Computed values

Compound  Space group  System  Method  Remark  Result  expt.
SrAgBi(11-20) surface  R-3m, No. 166  7.5 Å slab  BLYP  -  work function 3.0 eV  -
NbRh(001) surface  Pmma, No. 51  4.8 Å slab  DFT-HSE06  -  calculated band gap 0.0 eV  bulk NbRh (L1_0, P4/mmm): band gap 0 eV (a metal, no gap)
HfCo5  F-43m  neutral Co-on-Hf antisite, 24-atom cell, Co-rich  DFT-r2SCAN  -  formation energy 1.1 eV  -
SrHfSb2(11-20) surface  R-3m, No. 166  6.3 Å slab  DFT-PBEsol  -  work function 3.7 eV  -
Mg2Pb5S4Se3  R3m, No. 160  neutral Se_i, 42-atom supercell, elemental reference states  DFT (LDA)  doubtful: it includes the strain energy of another functional's geometry  formation energy 1.3 eV  -
LaPtAs(11-20) surface  P-6m2, No. 187  6.5 Å slab  PET-OMat-S (machine-learned potential)  -  surface energy 1.1 J/m²  -
NiS2  P21/c, No. 14  -  rVV10  -  volume 17 Å³ per atom  NiS2 (Pa-3): volume 15.24 Å³/atom (135 K, diffraction)
GaAsS3Se  P1  neutral Ga vacancy, 36-atom cell, from the pure elements  PET-OMat-S (machine-learned potential)  -  formation energy 2.6 eV  -
TiVCoAl(110) surface  F-43m, No. 216  4.2 Å slab  DFT-r2SCAN  -  work function 4.1 eV  -
K2AgCoH6  P-3m1  neutral K interstitial, 30-atom cell  DFT (LDA)  -  calculated widest gap near the Fermi level 1.333 eV; calculated gap between filled and empty levels 0.000 eV  -
Sc4STe5  C2/m  -  DFT (LDA)  doubtful: it includes the strain energy of another functional's geometry  formation energy -1.3 eV per atom  -
NbMo2Al8  -  (100) film, about 14 Å thick (on the ordered crystal's own axes), with Ti for the outermost Al  DFT-PBEsol  -  density of states within about 0.2 eV of the Fermi level 0.417 states/eV per atom  -
Co2B  I4/mcm, No. 140  -  DFT-PBEsol  -  density of states within about 0.4 eV of the Fermi level 1.071 states/eV per atom; spin polarisation near the Fermi level -47.67 %; largest spin moment on one atom 0.921 μB  ordered moment 0.76 μB (tetragonal I4/mcm, for Co, magnetization)
Pt2Cu3(001) surface  P42/m, No. 84  7.6 Å slab  HISS  doubtful: it includes the strain energy of another functional's geometry  surface energy 1.7 J/m²  -
Hf4MoPd(110) surface  P4/mmm, No. 123  4.7 Å slab  r2SCAN+D3(BJ)  -  surface energy 2.2 J/m²  -
ThTi2O6  C2/m, No. 12  -  DFT-PBEsol  -  formation energy -3.4 eV per atom  formation enthalpy -3095 kJ/mol (monoclinic (thorutite), 298 K)